Within HSE06, Mo4W5 (space group P-3m1, trigonal) is found to have an average volume per atom of 16 A^3/atom. Within r2SCAN, Hf2TaNbGe2 (space group Immm) is found to have an average volume per atom of 18 A^3/atom. W2TaAl (space group P4_2/mmc, tetragonal) was studied in r2SCAN, where its average volume per atom equals 16 A^3/atom. VRh (space group Cmmm, orthorhombic) was studied in LDA, where its average volume per atom equals 13 A^3/atom. Experimentally, VRh (P4/mmm) has a volume of 13.58 Å³/atom (diffraction). GeSiO4 (space group Cmmm, orthorhombic) ((001) biaxial strain, ε = +1%) was studied in GAM, where its average volume per atom equals 9 A^3/atom. germanium monoarsenide (space group I4mm, tetragonal) was studied in PBEsol, where its average volume per atom equals 20 A^3/atom. ZrPtAl (space group P-62m) was studied in SOGGA, where its average volume per atom equals 17 A^3/atom. Ta2W3Mo (space group Amm2, orthorhombic) was studied in r2SCAN, where its average volume per atom equals 16 A^3/atom. Within HSE06, Ca4AuCu (space group I422, tetragonal) ((001) biaxial strain, ε = -1%) is found to have an average volume per atom of 30 A^3/atom. Within MACE-MPA-0 (machine-learned potential), molybdenum dinitride (space group P6_422, hexagonal) is found to have an average volume per atom of 21 A^3/atom. Within HSE06, Cu2CdSnSSe3 (space group Cm) (+2% uniaxial strain along [010]) is found to have an average volume per atom of 24 A^3/atom. Within PBEsol, Na3H2F (space group Immm) is found to have an average volume per atom of 13 A^3/atom.